Computed values

As measured, undoped SrO (Fm-3m) has a band gap of 5.7 eV.
Task: estimate the DFT-HSE06 result for the point defect Hf_Sr in NaCl-type strontium monoxide (site fraction 1/16) (remark: doubtful: the moment doesn't fit the electron count, so bands are partly filled on this k-mesh).
Answer: computed max. energy gap near E_F 4.368 eV, computed HOMO-LUMO gap 0.000 eV, net μ_spin per cell 1 μ_B and largest single-site spin moment (m_max) 0.053 μ_B

Q: What does DFT-PBEsol give for a tetragonal ordered Ga₀.₂Al₀.₈N(100) slab in I4̄ (7.0 Å thick layer)?
A: The ionization energy is 5.70 eV.

Task: estimate the SCAN+rVV10 result for rhombohedral CsSrBr₃ (cesium strontium bromide) in R3c.
Answer: computed E_g^dir 5.152 eV

Task: estimate the HISS result for the (110) surface of HfTiMoNi in F-43m (8.8 Å film).
Answer: computed energy band gap 0.00 eV

Q: What does DFT-PBEsol give for the point defect Fe_Co (site 6 of 6) in trigonal Ru₃IrCo₃ in P3m1 (5.56% Fe-doped)?
A: The electronic density of states near the Fermi level (within about 0.4 eV) is 1.077 states/eV per atom, the spin polarization near E_F is -9.76 %, the net μ_spin per cell is 26.26 μ_B and the largest single-site spin moment (m_max) is 2.305 μ_B.

Q: What does DFT-PBEsol give for a tetragonal SrAu₂Zn₂(100) slab in P4/nmm (4.5 Å thick layer)?
A: The surface formation energy is 0.83 J/m2.

Q: What does DFT (LDA) give for tetragonal ordered Hg₀.₈Zn₀.₂Se in I4̄m2?
A: The computed HOMO-LUMO gap is 0.000 eV.

Q: What does DFT-HSE06 give for the neutral point defect V_Ti (8-fold site) in tetragonal Ti₃Co₅B₂ in P4/mbm (40 atoms per supercell)?
A: The electronic density of states near the Fermi level (within about 0.4 eV) is 0.299 states/eV per atom.

Q: What does PET-MAD-S 1.6 (machine-learned potential) give for an orthorhombic BiInS₃(001) slab in Pnma (6.5 Å thick layer)?
A: The surface formation energy is 0.15 J/m2.

Task: estimate the DFT-HSE06 result for the (0001) surface of RhCo3 in P63/mmc (6.1 Å film) (remark: doubtful: the cells may be in different spin or electronic states, so their differences needn't come from the stated change).
Answer: magnetic moment per atom 1.80 Bohr magnetons per atom

Task: estimate the DFT-r2SCAN result for an orthorhombic AuSnBi₂(100) slab in Pmmn (3.9 Å thick layer) (remark: doubtful).
Answer: workfunction 4.29 eV

Task: estimate the BEEF-vdW result for the point defect Ag_Si in Heusler MnCo₂Si in Fm3̄m (site fraction 1/8).
Answer: substitution energy 3.24 eV

Task: estimate the r²SCAN+rVV10 result for the point defect Sb_Se in plumboselite (Pb₃SeO₅) (site fraction 1/4).
Answer: computed max. energy gap near E_F 2.409 eV and computed HOMO-LUMO gap 0.389 eV

Q: What does DFT-HSE06 give for the point defect S_P in orthorhombic Ba₂P in Cmce (site fraction 1/8)?
A: The electronic density of states near the Fermi level (within about 0.4 eV) is 0.485 states/eV per atom.

Task: estimate the DFT-r2SCAN result for the (010) surface of Ta2NiGe in P21/m (5.4 Å film).
Answer: ionization energy 4.29 eV

Task: estimate the DFT-HSE06 result for triclinic Mn₅Os in P1 (remark: doubtful: it relaxed to a cell whose proportions differ from the given one's by over 8%).
Answer: electronic density of states near the Fermi level (within about 0.4 eV) 0.622 states/eV per atom